Simulation summary

## rhombohedral Mo2PSe2 (space group R-3m)
r²SCAN+rVV10 results
mean atomic volume: 19 A^3/atom

## cubic perovskite AlO3Y
SevenNet-0+D3(BJ) (machine-learned potential) results
compression modulus: 204 GPa
measured: AlO3Y (Pnma): bulk modulus 204 GPa (room-temperature measured value quoted from Poirier)

## rhombohedral BiFeO3, at 20 GPa
PBE results
lattice parameter along the a axis: 5.470 Å
unit cell dimension c: 12.88 Å
density: 9.343 g/cc
average nearest-neighbour interatomic distance: 2.001 Å
minimum first-shell coordination distance d_min of O: 1.916 Å
largest O–ligand distance in the first coordination shell: 2.345 Å
measured: BiFeO3 (R3c) at ambient pressure: density 8.4 g/cm³; BiFeO3 (rhombohedral, R3c) at ambient pressure: a = 5.563, c = 13.829 Å (ceramic, X-ray diffraction)

## monoclinic HfLi2MoO6 (space group C2), -1.6% biaxial strain in the (010) plane
PET-OMAD-S (machine-learned potential) results
strain energy per atom: 2.424 meV/atom
mean in-plane stress (negative in compression): -2.130 GPa

## tetragonal O6Sr2TiZr (space group P4/mmm)
r²SCAN results
computed energy band gap: 2.3 eV

## monoclinic BiMn2O7V (space group Cm), -2% biaxial strain in the (001) plane
PBE+U results
maximum local spin moment: 3.827 Bohr magnetons

## tetragonal Ge6Se7Sn (space group I4/mmm)
PBE results
mean atomic volume: 24 A^3/atom

## ReO3-type O3W, +1.5% uniaxial strain along [111]
PBE0@PBE results
computed minimum direct energy gap: 3.715 eV
measured: unstrained O3W (P21/c): smallest direct gap 3.5 eV (direct optical gap, photoelectrochemical)